Simulation summary

Task: estimate the HISS result for Ti3W5 [C2/m].
Answer: density of states within about 0.4 eV of the Fermi energy 0.660 states/eV per atom

Q: What does r²SCAN give for the (010) surface plane of Bi₂Pb₂RbCs [Imm2] (7.0 Å thick)?
A: The E_surf is 0.18 J/m^2.

Q: What does PBEsol give for CuFeAg₂As₂O₈ [P-4]?
A: The average volume per atom is 13.7 Å^3/atom.

Task: estimate the r2SCAN+SOC result for the (11-20) surface plane of VNb₂TaC₂ [P3m1] (6.1 Å thick) (remark: doubtful: it includes the strain energy of another functional's geometry).
Answer: E_surf 3.38 J/m^2

Q: What does r²SCAN give for a neutral Ru-on-W antisite in WRuO4 [Cmmm] (24-atom cell)?
A: The mean outward displacement of first-shell atoms from the defect site is 0.055 angstrom and the max. displacement of host atoms is 0.126 angstrom.

Task: estimate the PBEsol result for InAu2Sb [R-3m].
Answer: formation energy per atom -0.08 eV per atom

Task: estimate the N12 result for the (101) surface plane of Ga₃Zr₅ [I4/mcm] (11.9 Å thick) (remark: doubtful: it includes the strain energy of another functional's geometry).
Answer: E_surf 1.92 J/m^2

Task: estimate the r²SCAN result for the (0001) surface plane of RuBa₃N₃ [P6₃/m] (8.2 Å thick).
Answer: work function φ 2.44 eV

Task: estimate the HSE06 result for a neutral Si-on-Mo antisite (SiMo) (site 2 of 4) in Mo₄W₂C₅Si [P3m1] (relative to the pure elements, supercell of 48 atoms) (remark: doubtful: it includes the strain energy of another functional's geometry).
Answer: E_form 4.14 eV

Q: What does HSE06 give for CoTi₃Si₂ [Pnnm]?
A: The calculated energy gap is 0.00 eV.

Task: estimate the rev-vdW-DF2 result for Al₄In₃P₂As₅ [P1].
Answer: calculated max. energy gap near E_F 1.078 eV and calculated energy gap between occupied and unoccupied states 1.078 eV

Q: What does PBEsol give for a neutral B vacancy (VB) in Al₃BP₂As₂ [Pmm2] (72-atom host supercell) (remark: doubtful)?
A: The cell spin magnetic moment is 0.197 μ_B and the largest local magnetic moment (spin contribution) is 0.017 μ_B.

Q: What does HSE06 give for N substituting for O (site 1 of 6) in CoI2O6 [P21] (1 in 24) (remark: doubtful)?
A: The calculated max. energy gap near E_F is 2.348 eV.
When undoped CoI2O6 (P21) is measured, the band gap is 3.7 eV (powder, optical absorption edge).

Task: estimate the PET-OMat-S (machine-learned potential) result for a neutral Cs vacancy (VCs) in Na₂CsAs [Pmmn] (relative to the pure elements, supercell of 32 atoms).
Answer: E_form 1.11 eV

Task: estimate the mBEEF result for a neutral Zr vacancy (VZr) in Ir₄ZrMg₃ [Im-3m] (relative to the pure elements, supercell of 32 atoms) (remark: doubtful: it includes the strain energy of another functional's geometry).
Answer: E_form 6.36 eV

Q: What does PBEsol give for the (001) surface of Sc2Ti2Sn2N [I4/mmm] (22.1 Å film)?
A: The density of states within about 0.2 eV of the Fermi energy is 0.714 states/eV per atom.

Q: What does optPBE-vdW give for the (010) surface plane of TiNiLa₂O₆ [P2₁/c] (5.5 Å thick)?
A: The largest local magnetic moment (spin contribution) is 1.485 μ_B.

Q: What does PBEsol give for the (10-10) surface plane of CrLiRb₂Br₆ [P-3m1] (12.6 Å thick)?
A: The VBM depth below vacuum is 5.24 eV.

Task: estimate the r2SCAN+D3(BJ)-ATM result for Li₃KCs₂Se₃O₁₂ [Imm2] (remark: doubtful: the cell and its end members may not have kept one structure).
Answer: ΔE_mix vs. F-43m CsLiSeO₄ and F-43m KLiSeO₄ 0.113 meV atom⁻¹

Q: What does PBEsol give for Li₂Na₂Cs₄TeSe₃ [Fmm2]?
A: The average volume per atom is 32.2 Å^3/atom.

Q: What does PET-OMat-S (machine-learned potential) give for the (100) surface plane of Co₂La₃Si₂N₃ [I4/mmm] (5.7 Å thick)?
A: The E_surf is 1.62 J/m^2.

Q: What does HISS give for MgZrRh [Pnma]?
A: The density of states within about 0.4 eV of the Fermi energy is 0.472 states/eV per atom.

Task: estimate the r²SCAN result for neutral He at an interstitial site (Heᵢ) in Zn₂AcPN₄ [I-42m] (32-atom host supercell).
Answer: max. displacement of host atoms 0.211 angstrom

Q: What does PBEsol give for a neutral Ir-on-Ta antisite (IrTa) (12-fold site) in IrTa₇ [Pm-3] (32-atom simulation cell, Ir-rich chemical potentials)?
A: The E_form is -2.45 eV.